- Zr3NbIn2C2 (P3m1): DFT (r2SCAN) cell length a 3.316 Å, c 14.87 Å, ρ_calc 7.276 g/cm³, avg. NN distance rNN 2.480 Å
- Ru₈Si (I4/mmm), +2.4% uniaxial deformation along [110]: DFT (r2SCAN) cell length a 8.074 Å, c 3.754 Å, ρ_calc 11.36 g/cm³, avg. NN distance rNN 2.615 Å, minimum first-shell distance around Ru 2.606 Å, distance from ruthenium to the furthest atom in its first coordination sphere 2.756 Å
- Zr₄SiN₅ (R3̄m): DFT (r2SCAN) cell length a 3.106 Å, c 40.40 Å, ρ_calc 6.833 g/cm³, avg. NN distance rNN 2.180 Å, minimum first-shell distance around N 2.044 Å, distance from nitrogen to the furthest atom in its first coordination sphere 2.271 Å
- CuFe₃PtNi (Pmm2), under an applied pressure of 2.5 GPa: DFT-PBEsol cell length a 2.572 Å, lattice constant b 3.625 Å, c 7.583 Å, ρ_calc 11.39 g/cm³, avg. NN distance rNN 2.451 Å, avg. NN distance at the Cu site (12 neighbors) 2.543 Å
- PbO₂ (lead dioxide) (Pnma), biaxial ε∥ = +1.5%, (010) plane: DFT (r2SCAN) cell length a 8.222 Å, lattice constant b 3.483 Å, c 5.727 Å, ρ_calc 9.687 g/cm³, avg. NN distance rNN 2.225 Å, minimum first-shell distance around Pb 2.204 Å [measured: unstrained PbO2 (tetragonal, P42/mnm): density = 9375 kg/m³, or 9.375 g/cm³ (293 K)]
- Ag₇Pd₂Sn₂Sb (P3̄m1), under an applied pressure of 12 GPa: DFT-PBEsol cell length a 4.508 Å, c 11.12 Å, ρ_calc 11.26 g/cm³, avg. NN distance rNN 2.746 Å, avg. NN distance at the Pd site (8 neighbors) 2.760 Å
- W₃ReS₈ (P6̄m2): r2SCAN+D3(BJ) cell length a 3.179 Å, c 24.58 Å, ρ_calc 7.671 g/cm³, avg. NN distance rNN 2.401 Å, minimum first-shell distance around S 2.382 Å, distance from sulfur to the furthest atom in its first coordination sphere 2.408 Å
- HfTaTi₂O₈ (C2/m), biaxial ε∥ = +1.5%, (001) plane: DFT (r2SCAN) cell length a 9.558 Å, lattice constant b 6.264 Å, c 4.616 Å, ρ_calc 7.008 g/cm³, avg. NN distance rNN 2.003 Å, minimum first-shell distance around O 1.993 Å
- AuBiTe (C2/c): DFT (r2SCAN) cell length a 12.29 Å, lattice constant b 4.686 Å, c 12.83 Å, ρ_calc 10.01 g/cm³, avg. NN distance rNN 2.769 Å, β (conventional cell) 106.6 deg
- KInS₂ (Pna2₁), biaxial ε∥ = +1%, (100) plane: DFT (r2SCAN) cell length a 6.484 Å, lattice constant b 10.80 Å, c 6.604 Å, ρ_calc 3.131 g/cm³, avg. NN distance rNN 2.640 Å, minimum first-shell distance around S 2.466 Å
- ordered GaTe₀.₅S₀.₅ (R3m), -2% uniaxial deformation along [11̄00]: HSE06+D3 cell length a 3.801 Å, c 24.73 Å, ρ_calc 4.756 g/cm³, avg. NN distance rNN 2.450 Å, minimum first-shell distance around Ga 2.388 Å, distance from gallium to the furthest atom in its first coordination sphere 2.598 Å
- BaRhO₆I (P312), under an applied pressure of 15 GPa: hybrid DFT (HSE06) (remark: doubtful: two programs disagree under PBEsol) cell length a 5.095 Å, avg. NN distance rNN 1.944 Å
- U₂PN₂ (P3̄m1): DFT-PBEsol cell length a 3.736 Å, c 6.420 Å, ρ_calc 11.45 g/cm³, avg. NN distance rNN 2.341 Å [measured: a = 3.802 Å (hexagonal La2O3 type)]
- WAl8 (I4/mmm), +1% biaxial strain in the (001) plane: DFT (r2SCAN) cell length a 8.780 Å, c 3.685 Å, ρ_calc 4.673 g/cm³, avg. NN distance rNN 2.727 Å, minimum first-shell distance around W 2.721 Å, distance from tungsten to the furthest atom in its first coordination sphere 2.858 Å
- Cu₆PbWSe₈ (F4̄3m): DFT (r2SCAN) cell length a 11.37 Å, ρ_calc 6.339 g/cm³, avg. NN distance rNN 2.427 Å
- AgCuAl2S4 (I-42m), at 15 GPa: hybrid DFT (HSE06) cell length a 5.064 Å, c 10.78 Å, ρ_calc 4.250 g/cm³, avg. NN distance rNN 2.217 Å, minimum first-shell distance around Cu 2.207 Å, distance from copper to the furthest atom in its first coordination sphere 2.207 Å
- BaAg2GeS3Se (P21): hybrid DFT (HSE06) cell length a 7.138 Å, lattice constant b 6.809 Å, c 8.191 Å, ρ_calc 5.013 g/cm³, avg. NN distance rNN 2.432 Å, β (conventional cell) 90.61 deg
- 1T-titanium diselenide (P3̄m1): r2SCAN+D3(BJ) cell length a 3.537 Å, c 6.028 Å, ρ_calc 5.232 g/cm³, avg. NN distance rNN 2.546 Å, minimum first-shell distance around Se 2.546 Å, distance from selenium to the furthest atom in its first coordination sphere 2.546 Å [measured: a = 3.535 Å (CdI2 type), density = 5.26 g/cm³ (hexagonal)]
- ordered SnPbS₀.₅Se₁.₅ (P3m1), under an applied pressure of 1.5 GPa: DFT (r2SCAN) cell length a 5.021 Å, c 12.11 Å, ρ_calc 5.781 g/cm³, avg. NN distance rNN 2.855 Å, minimum first-shell distance around Pb 2.901 Å, distance from lead to the furthest atom in its first coordination sphere 3.236 Å
- Ga2In2B2AsSb5 (Pmm2), at 3 GPa: DFT (r2SCAN) cell length a 4.066 Å, lattice constant b 12.25 Å, c 5.942 Å, ρ_calc 6.026 g/cm³, avg. NN distance rNN 2.392 Å, minimum first-shell distance around Ga 2.402 Å
- Ag₃PO₄ (silver phosphate) (I4̄2m): DFT (r2SCAN) cell length a 4.869 Å, c 9.633 Å, ρ_calc 6.086 g/cm³, avg. NN distance rNN 1.844 Å [measured: Ag3PO4 (P-43n): density = 6.37 g/cm³]
- ordered Ga₀.₇₅Al₀.₂₅Te₀.₂₅Se₀.₇₅ (P3m1), biaxial ε∥ = +1%, (0001) plane: HSE06+D3 cell length a 3.876 Å, c 33.18 Å, ρ_calc 4.622 g/cm³, avg. NN distance rNN 2.496 Å, minimum first-shell distance around Al 2.480 Å, distance from aluminum to the furthest atom in its first coordination sphere 2.612 Å
- BaTi₂O₅ (barium dititanate) (Pnma), biaxial ε∥ = -0.75%, (100) plane: DFT (r2SCAN) cell length a 10.39 Å, lattice constant b 3.895 Å, c 10.85 Å, ρ_calc 4.738 g/cm³, avg. NN distance rNN 1.946 Å, minimum first-shell distance around O 1.748 Å [measured: BaTi2O5 (Pnma): a = 10.238, b = 3.927, c = 10.928 Å (diffraction, on the paper's own axes); unstrained BaTi2O5 (monoclinic, C2): density = 5.2 g/cm³ (single crystal)]
- Sr₅N₂Se₂ (C2/m), biaxial ε∥ = +1.5%, (001) plane: hybrid DFT (HSE06) cell length a 14.44 Å, lattice constant b 5.109 Å, c 8.133 Å, ρ_calc 4.264 g/cm³, avg. NN distance rNN 2.696 Å, minimum first-shell distance around Se 3.083 Å
- CaFe₂Si₂ (I4/mmm), -2% uniaxial deformation along [001]: DFT-PBEsol cell length a 3.916 Å, c 9.651 Å, ρ_calc 4.666 g/cm³, avg. NN distance rNN 2.415 Å, minimum first-shell distance around Fe 2.255 Å, distance from iron to the furthest atom in its first coordination sphere 2.255 Å [measured: unstrained CaFe2Si2 (I4/mmm): a = 3.939 Å (powder X-ray diffraction)]
- NOCl (nitrosyl chloride) (Pnma), under an applied pressure of 3 GPa: HSE06+D3 cell length a 4.942 Å, lattice constant b 3.473 Å, c 11.22 Å, ρ_calc 2.258 g/cm³, avg. NN distance rNN 1.547 Å, minimum first-shell distance around O 1.114 Å
- C₂₈H₂₂O₂S₄ (P2₁/c), under an applied pressure of 2 GPa: r2SCAN+D3(BJ) cell length a 10.24 Å, c 20.16 Å, ρ_calc 1.633 g/cm³, avg. NN distance rNN 1.190 Å, minimum first-shell distance around H 1.077 Å, distance from hydrogen to the furthest atom in its first coordination sphere 1.089 Å [measured: C28H22O2S4 (P21/c): a = 10.771, b = 5.514, c = 20.877 Å (single crystal, 293 K, single-crystal X-ray diffraction, on the paper's own axes)]
- V₃CP (Cmcm), biaxial ε∥ = +1%, (001) plane: DFT (r2SCAN) cell length a 3.142 Å, lattice constant b 9.724 Å, c 7.425 Å, ρ_calc 5.733 g/cm³, avg. NN distance rNN 2.089 Å, minimum first-shell distance around V 1.967 Å
- alpha-CV₂, +1% uniaxial deformation along [100]: DFT (r2SCAN) cell length a 4.559 Å, lattice constant b 5.719 Å, c 5.005 Å, ρ_calc 5.797 g/cm³, avg. NN distance rNN 2.006 Å, minimum first-shell distance around V 2.006 Å [measured: CV2 (Pbcn): a = 4.567, b = 5.744, c = 5.026 Å (diffraction, on the paper's own axes); unstrained CV2 (phase not stated): density = 5.665 g/cm³ (X-ray)]
- ordered HfS₀.₄Se₁.₂Te₀.₄ (P3m1), biaxial ε∥ = -1.2%, (0001) plane: r2SCAN+D3(BJ) cell length a 3.711 Å, c 31.51 Å, ρ_calc 7.447 g/cm³, avg. NN distance rNN 2.647 Å, minimum first-shell distance around Te 2.857 Å, distance from tellurium to the furthest atom in its first coordination sphere 2.869 Å
- C₂₂F₁₄ (perfluoropentacene) (P2₁/c), biaxial ε∥ = -3%, (010) plane: HSE06+D3 cell length a 14.95 Å, lattice constant b 4.770 Å, c 11.25 Å, ρ_calc 2.197 g/cm³, avg. NN distance rNN 1.345 Å, minimum first-shell distance around F 1.325 Å [measured: C22F14 (P21/c): a = 15.51, b = 4.49, c = 11.449 Å (single crystal, single-crystal diffraction, on the paper's own axes)]
- Sr₂AlNbO₆ (strontium aluminum niobate) (Fm3̄m): hybrid DFT (HSE06) cell length a 7.770 Å, ρ_calc 5.538 g/cm³, avg. NN distance rNN 2.086 Å, minimum first-shell distance around O 1.914 Å, distance from oxygen to the furthest atom in its first coordination sphere 1.971 Å [measured: a = 7.779 Å (295 K, X-ray powder diffraction)]